Q: What does r2SCAN+D3(BJ) give for Na2Ca2AsP (#115) (remark: doubtful)?
A: The electron effective mass is 0.64 mₑ.

Task: estimate the HISS result for CuCd2InSe4 (#8).
Answer: mean atomic volume 27 Å³/atom

Q: What does vdW-DF-cx give for fluorite-type PtAl2 (#225) (+3.38% shear, axes [001] and [110])?
A: The calculated Eg is 0.0 eV.
When unstrained PtAl2 (Fm-3m) is measured, the band gap is 0 eV (a metal, no gap).

Q: What does r²SCAN give for Al8N5P3 (P3m1)?
A: The calculated Eg is 0.0 eV.

Q: What does r²SCAN give for KNaZn3O4 (#8)?
A: The mass density is 4.451 g/cm^3, the average nearest-neighbor distance is 2.047 Å, the cell length a is 11.80 Å, the cell parameter along the b axis is 3.365 Å, the unit cell dimension c is 8.338 Å and the cell angle beta (conventional cell) is 133.4 deg.

Q: What does HISS give for MgScCuZn (F-43m)?
A: The bulk modulus B0 is 75 GPa.

Q: What does HSE06 give for RbSiH2 (#5) ((100) plane strained biaxially by +2%, remaining dimensions unchanged)?
A: The calculated Eg is 2.8 eV.

Task: estimate the TASK result for ordered SnS0.75Te0.25 (#12) (remark: doubtful: the gap is so narrow that the bands may be inverted).
Answer: electron effective mass 0.12 mₑ

Task: estimate the PBEsol result for ordered Mg0.5Zn0.5O (#31).
Answer: calculated minimum direct band gap 1.714 eV
In the lab, Mg0.5Zn0.5O (alloy, P63mc) shows a band gap of 4.5 eV (film).

Task: estimate the r2SCAN+rVV10+SOC result for Ca3SeTe2 (Immm).
Answer: direction-averaged hole mass mh (harmonic mean) 0.343 mₑ

Task: estimate the AM05 result for Al7P4Sb2As (#1).
Answer: calculated Eg 1.2 eV

Task: estimate the PBEsol result for Ti3Ag2Ga (#123).
Answer: ρλ along the c-axis 30.70 10⁻¹⁶ Ω m², νH 0.328, aggregate compressional wave velocity VP 5.125 km s⁻¹, transverse wave speed cT in a polycrystalline solid 2.591 km s⁻¹ and Debye temperature (elastic) 343.9 K

Task: estimate the r²SCAN result for Ga3In2Bi3Sb2 (#5).
Answer: mass density 6.567 g/cm^3, average nearest-neighbor distance 2.734 Å, cell length a 14.30 Å, cell parameter along the b axis 6.431 Å, unit cell dimension c 10.13 Å and cell angle beta (conventional cell) 134.7 deg

Q: What does PBEsol give for MnHgCl2 (#12)?
A: The transverse wave speed cT in a polycrystalline solid is 1.065 km s⁻¹ and the Debye temperature (elastic) is 119.9 K.

Task: estimate the PET-OMat-S (machine-learned potential) result for Mg2AuGa3 (#25) (remark: doubtful: it relaxed to a cell whose proportions differ from the given one's by over 8%).
Answer: bulk modulus B0 59 GPa

Q: What does r2SCAN+D3(BJ) give for InGaS2Te (#9)?
A: The electron effective mass is 0.27 mₑ.

Task: estimate the r2SCAN-L result for Ni3Sb (P63/mmc).
Answer: E_form -0.1 eV atom⁻¹
In experiments on Ni3Sb (δ, Pmmn), the formation enthalpy is -75.3 kJ/mol.

Task: estimate the PBEsol result for InGa2P2Bi (#8).
Answer: lowest zone-centre optic mode frequency (negative when imaginary) 43.63 cm^-1, lattice thermal conductivity (κxx + κyy + κzz)/3 at 300 K 9.925 W/m-K and directionally averaged lattice thermal conductivity at 300 K without isotope scattering 9.995 W/m-K

Q: What does r²SCAN give for IrAl5 (Pmmm) (+2.4% biaxial strain in the (010) plane, other dimensions held)?
A: The average nearest-neighbor distance is 2.700 Å, the shortest Ir nearest-neighbour distance is 2.724 Å and the longest center-to-vertex distance in the Ir coordination polyhedron is 2.930 Å.

Q: What does r²SCAN give for MgZrPtAg (#216)?
A: The mean atomic volume is 18 Å³/atom.

Q: What does HSE06 give for CrFePt2Pd2Cu2 (C222) (remark: not the ground state)?
A: The average DOS within approximately ±0.4 eV of the Fermi level is 0.307 states/eV per atom, the degree of spin polarisation around EF is -3.37 %, the largest on-site spin moment is 3.790 μ_B and the energy relative to the composition-weighted average of FePtPdCu and CrPtPdCu in their I-4m2 forms is 4.549 meV atom⁻¹.

Q: What does PET-MAD-S 1.6 (machine-learned potential) give for LiAlF4 (#65)?
A: The mean atomic volume is 10 Å³/atom.

Task: estimate the r²SCAN result for Cs2Na2SeTe (#99).
Answer: E_form -1.3 eV atom⁻¹

Q: What does r²SCAN give for MoP (Pnma)?
A: The calculated Eg is 0.0 eV.
As measured, MoP (P-6m2) has a band gap of 0 eV (a metal, no gap).